RPBE//rev-vdW-DF2 run on SiH* on Si-terminated TiSi2(021) (C49 phase, cell with a < c < b) (remark: the same calculation in rev-vdW-DF2 missed its lab check) finished: formation energy ΔEf with respect to gaseous SiH4 and H2 = -0.37 eV
DFT (r2SCAN) run on In-Ga-Zn oxide (amorphous, 1:2:1 metal atomic ratio), O atom (bonded to 4 Zn; to 3 Zn without the defect; 2.32 Å from the defect) at an O vacancy holding two H (charge 0; as two H on metals; the missing O was bonded to 1 In, 2 Ga and 1 Zn; nearest metals Zn at 1.9 Å, Ga at 2.0 Å, In at 2.2 Å, Ga at 3.0 Å and Ga at 3.2 Å) (remark: such values missed their lab check; a learned potential made the glass; includes a lasting rearrangement of the glass) finished: nuclear quadrupole coupling constant C_Q of ¹⁷O = 2.10 MHz, quadrupole asymmetry parameter η = 0.29
r2SCAN+rVV10 run on polar orthorhombic Hf0.5Zr0.5O2 (space group 29) with cation-site La at 12.5% and compensating O vacancies on 3.12% of the O sublattice, relaxed lattice parameters and positions (zero stress), one Hf14Zr14La4O62 SQS, no configurational averaging (remark: not checked against measurements) finished: B_VRH = 198 GPa, Hill-averaged shear modulus = 79 GPa
one-shot HSE06 on r2SCAN+rVV10 orbitals and geometries run on unsupported 8-cation-layer Hf0.5Zr0.5O2 (100) slab cleaved from the tetragonal P42/nmc phase, indexing cell: 3.6 × 3.6 × 5.2 Å, cation order: alternating Hf/Zr planes, H2O coverage: 1 per 37 Å² cell on each face (remark: the same calculation in r2SCAN+rVV10 missed its lab check; it may have no barrier to the lower form; rough, as the bare film leaves this phase; only metastable) finished: E_ads per H2O on the clean slab (negative if exothermic) = -1.286 eV
r2SCAN+rVV10 run on TiCl4 on the fluorinated (001) surface of monoclinic ZrO2 carrying 7.5 bridging F atoms per nm², adsorbed as the whole molecule, 0.93 per square nanometre finished: sum of the net atomic Bader charges over the adsorbate = -0.05 e, vacuum energy level shift on adsorption = 0.44 eV
rev-vdW-DF2 run on elementary step *SiN → *N + *Si on Mo(110) (remark: not checked against measurements) finished: energy of reaction with all species adsorbed separately = -0.41 eV
r2SCAN+rVV10 run on amorphous silicon nitride with 20 at.% incorporated H (SiN:H, simulated as Si44N62H26), reaction Si-H + H2O → Si-OH + H2 of one molecule with one Si-H bond, at one 1.49 Å bond picked for a low transition state, with the attacked Si bonded to 1 H and 3 N, and the leaving H to 1 Si, in the product (remark: the glass is a bond-switching model) finished: distance from the molecule-derived O to the attacked Si site = 1.66 Å
PBE0-D3(BJ)/SMD//B3LYP-D4 with 12 explicit outer waters run on the aqueous equilibrium [Pd(OH)2(H2O)2] ⇌ [Pd(OH)3(H2O)]⁻ + H⁺ (remark: the same calculation in ωB97M-V/SMD missed its lab check; the method's mean absolute error on like measurements is 2.2 log units) finished: acidity constant pK_a at 25 °C = 6.9
rev-vdW-DF2 run on parallel bilayer of WS2 on MoS2 midway between AbA BcB and AbA CaC stacking, notation starts at the bottom, capitals mark anions, common in-plane lattice imposed, charge added by symmetric dual gating, carriers thermalized at 300 K, structure kept fixed (remark: not checked against measurements) finished: electronic free-energy difference ΔF from the AbA BcB configuration at 3×10¹³ electrons/cm² = 15.65 meV per unit cell
ωB97X-D3(BJ) run on the transition state of the gas-phase silylation NbCl5 + SiH4 → Nb(SiH3)Cl4 + HCl, singlet path finished: H-Cl distance (forming bond) = 1.42 Å, MBO of the forming H–Cl bond = 0.60
DFT-LDA run on ZrO2:Ti (Pca2₁, Ti on 6.25% of cation sites), biaxially strained (-1%) (001) film, one Zr30Ti2O64 special quasi-random supercell, monodomain state, direction 1 the long axis and direction 3 the polar axis, with P measured from fluorite (remark: not checked against measurements) finished: piezoelectric constant e33 = -1.54 C m⁻², piezoelectric constant e31 = -1.15 C m⁻², piezoelectric constant e32 = -1.91 C m⁻², piezoelectric constant e15 = -0.17 C m⁻², piezoelectric constant e24 = 0.90 C m⁻²
harmonic transition-state theory on optB88-vdW//rev-vdW-DF2 run on TaF5* → TaF4* + F* on the Si-terminated TaSi2(10-12) surface (remark: the same calculation in rev-vdW-DF2 missed its lab check on barriers; the barrier may be too low, as DFT didn't follow the whole path) finished: log10 of the forward rate constant in s⁻¹ at 200 °C = 7.1, log10 of the forward rate constant in s⁻¹ at 300 °C = 7.9, log10 of the forward rate constant in s⁻¹ at 400 °C = 8.5, lg(k_rev/s⁻¹) at 300 °C, site-normalised, unit coverages = 5.7, log₁₀ of the surface reaction probability per collision from the gas phase at 300 °C = -1.2
G₀W₀@r2SCAN + r2SCAN relaxation energies run on B4C (space group Cm, no. 8), As_i (remark: a lower state may be missing; a charge may not be stable; an unsure finite-size correction; the host's gap may be too narrow; the guest may have taken a host atom's site; not converged with the cell's size; not checked against measurements) finished: (2+/3+) CTL above the VBM = 0.24 eV
hybrid DFT (HSE06) run on alpha-AlF3, O_i (remark: a lower state may be missing; this method missed its lab check on levels) finished: PL FWHM (300 K, hole capture, initial charge -1) = 1.21 eV
DFT (r2SCAN) run on amorphous In-Ga-Zn oxide (In:Ga:Zn = 1:1:2), Ga atom (neighbours O at 1.82, 1.85, 1.85 and 1.86 Å; nearest metal Ga at 3.06 Å; 2.46 Å from the defect) at interstitial H (charge 0; as H on metal; nearest metals Zn at 1.7 Å, Ga at 2.0 Å, Zn at 2.3 Å, Ga at 2.5 Å and Ga at 3.4 Å) (remark: a learned potential made the glass; the structure isn't a minimum in HSE06; this form is never the stable one in HSE06) finished: Ns↑ − Ns↓ in the atom's PAW sphere = -0.002 electrons, α minus β p-electron population in the atom's PAW sphere = -0.003 electrons, d-projected spin population within the atomic PAW sphere = -0.001 electrons
DFT (r2SCAN) run on amorphous In-Ga-Zn oxide (In:Ga:Zn = 2:2:1), O atom (bonded to 1 In and 2 Ga; 2.90 Å from the defect) at interstitial H (charge +1; as a hydroxyl; nearest metals Ga at 2.4 Å, Zn at 2.6 Å, In at 2.7 Å, Ga at 2.8 Å and In at 2.9 Å) (remark: not checked against measurements; a learned potential made the glass; without the cell's charged background, about 0.2 eV higher per unit of positive charge; with the core hole its sign may differ) finished: initial-state contribution to the O 1s binding energy shift from the average over O atoms in the defect-free film = 0.47 eV, change in the atom's initial-state O 1s binding energy on introducing the defect = 0.14 eV
CCSD(T)//PBE0-D3(BJ) run on gas-phase reaction [La(NH2)3]2 → 2 La(NH2)3 (remark: not checked against measurements) finished: ΔH_298K of dissociation = 251.2 kJ mol⁻¹
HSE06 on r2SCAN geometries run on amorphous Ga2O3, O atom (bonded to 3 Ga; 3.02 Å from the defect) at an O vacancy (charge +2; the missing O was bonded to 3 Ga; nearest metals Ga at 2.2 Å, Ga at 2.4 Å, Ga at 2.7 Å, Ga at 3.4 Å and Ga at 3.5 Å) (remark: such values missed their lab check; a learned potential made the glass) finished: nuclear quadrupole coupling constant C_Q of ¹⁷O = 5.25 MHz
transition-state theory on rev-vdW-DF2//r2SCAN+rVV10 run on pristine Ru(0001), bis(cyclopentadienyl)ruthenium adsorbed on a full inhibitor layer of trimethoxy(propyl)silane (bound by Si(nPr)(OMe)3 → SiC6H15O3* + ½ H2; 1.9 per nm²), less one molecule per cell,, cell footprint 1.57 nm² (remark: not checked against measurements; it binds more strongly between the inhibitors; rates may be too high at low temperature; with estimated vibrations) finished: Arrhenius activation energy Ea,des for desorption of the intact molecule, T = 250 °C = 0.79 eV, common logarithm of k_des in s⁻¹ for the molecularly adsorbed species leaving intact at 150 °C = 6.9, common logarithm of k_des in s⁻¹ for the molecularly adsorbed species leaving intact at 250 °C = 8.7, common logarithm of k_des in s⁻¹ for the molecularly adsorbed species leaving intact at 350 °C = 9.9
r2SCAN+rVV10 run on pristine Co(0001), reaction Ru(tmm)(CO)3 → C7H5O3Ru* + H* (by C-H scission; Ru(tmm)(CO)3 = tricarbonyl(trimethylenemethane)ruthenium) at a full inhibitor layer of ethanol (bound by EtOH → C2H5O* + ½ H2; 5.4 per nm²), less one molecule per cell,, cell footprint 1.47 nm² (remark: the inhibitors move aside, over an unknown barrier; the reference layer relaxed to a lower form) finished: TS bond length of the reacting C–H pair = 1.72 Å, TS bond length of the reacting H–Co pair = 1.52 Å, TS bond length of the reacting C–Co pair = 2.10 Å
DFT (r2SCAN) run on substitutional fluorine impurity (F_O) in an amorphous oxide of In and Ga in the atomic ratio 1:1, O site with bonds to Ga (1.90, 1.92 Å) and In (2.24 Å) before defect formation, εF at the CBM, μ = ½E(F2) and ½E(O2) (remark: a learned potential made the glass; not checked against measurements; one site in one model; may include the glass's own relaxation; in a larger cell the conduction band may take its electrons) finished: E^f (q = -1) = 0.83 eV
DFT (PBEsol) run on wurtzite GaN with 8.33% of the anions replaced by As, Ga48N44As4 cell at its equilibrium lattice parameters (remark: not checked against measurements) finished: a-axis lattice constant = 3.247 Å, c-axis lattice constant = 5.290 Å
ωB97X-D3(BJ) run on gaseous VOBr, name: bromooxovanadium finished: energy of zero-point vibrations = 0.093 eV
r2SCAN+rVV10 run on 6-atom Al nanocluster on the CH3-capped Si(111) surface, one CH3 per top Si atom, most stable isomer not lying flat on the surface finished: minimum intra-cluster Al-Al bond length = 2.56 Å, minimum distance to surface H atoms = 3.15 Å, net atomic charge summed over the cluster, Bader method = 0.05 e, μ_spin(cluster), Hirshfeld = 0.2 μB, cluster/support interaction energy with the isolated cluster kept at its adsorbed geometry (positive for attraction) = 0.47 eV
DFT (r2SCAN) run on Ca6Ag16N (calcium silver nitride) (space group Im-3m, no. 229) finished: cell parameter a = 9.783 Å [experiment: a = 9.784 Å (diffraction)]
PBEsol + Boltzmann transport run on beta-LiAl (space group Fd-3m) (remark: the same calculation in r2SCAN missed its lab check) finished: electron mean free path λ at 295 K, from the ρλ product and the phonon-limited resistivity = 9.12 nm, current-weighted mean electron scattering length λ_mfp at 295 K = 11.7 nm
ωB97X-D3(BJ) run on the gas-phase addition RuO4 + HI → RuO3(OH)I finished: net charge on the Ru atom in reactant 1 by Hirshfeld partitioning = 1.07 e, reacting H-I bond distance in reactant 2 = 1.61 Å, Mayer bond order of the second reactant's reacting hydrogen–iodine bond = 0.99
r2SCAN + Boltzmann transport with a constant mean free path run on auricupride (Cu3Au), relaxed using the r2SCAN functional (remark: not checked against measurements) finished: transverse orbital magnetoresistance Δρ/ρ at Bλ = 100 T nm (averaged over three axes) = 2.4 %, transverse orbital magnetoresistance Δρ/ρ at Bλ = 1000 T nm (averaged over three axes) = 44 %, longitudinal orbital magnetoresistance Δρ/ρ at Bℓ = 100 T nm, averaged over three axes = 0.50 %, longitudinal orbital magnetoresistance Δρ/ρ at Bℓ = 1000 T nm, averaged over three axes = 9.4 %
ωB97M-V/C-PCM//B3LYP-D4 with no outer waters and a literature proton hydration energy run on reaction [TaF5(OH)]⁻(aq) ⇌ [TaOF5]²⁻(aq) + H⁺(aq) (remark: the same calculation in ωB97M-V/SMD missed its lab check) finished: acidity constant pK_a at 25 °C = 9.6
hybrid DFT (HSE06) run on α-quartz SiO2, substitutional vanadium impurity at the Si site, μ_tot(q = +1) = 0 μB, μ_tot(q = 0) = 1 μB (remark: such barriers missed their lab check, and real ones can be far lower) finished: classical hole capture barrier at charge 0 from the configuration coordinate diagram = 0.63 eV, ΔEb for h⁺ capture (Marcus), initial charge state 0 = 0.54 eV
HSE06 on r2SCAN+rVV10 geometries run on antipolar orthorhombic (Pbca) ZrO2 with Ca on 3.12% of the cation sites and compensating vacancies on 1.56% of the O sites, clamped to the polar phase's (111) plane at +1% biaxial strain, in its own lowest orientation, one quasi-random Zr31CaO63 cell (remark: not checked against measurements) finished: top of the occupied states relative to that of the polar orthorhombic Pca2_1 film, anion-aligned = -0.08 eV, conduction-band offset relative to the polar Pca21 film (anion-aligned) = 0.09 eV
HSE06 on r2SCAN geometries run on In-Ga-Zn oxide (amorphous, 10:1:1 metal atomic ratio), O atom (bonded to 3 In; 3.22 Å from the defect) at an O vacancy holding one H (charge +1; as H on metal; the missing O was bonded to 3 In and 1 Zn; nearest metals In at 2.1 Å, In at 2.2 Å, Zn at 2.4 Å, In at 2.8 Å and In at 3.4 Å) (remark: such values missed their lab check; a learned potential made the glass) finished: nuclear quadrupole coupling constant C_Q of ¹⁷O = -3.30 MHz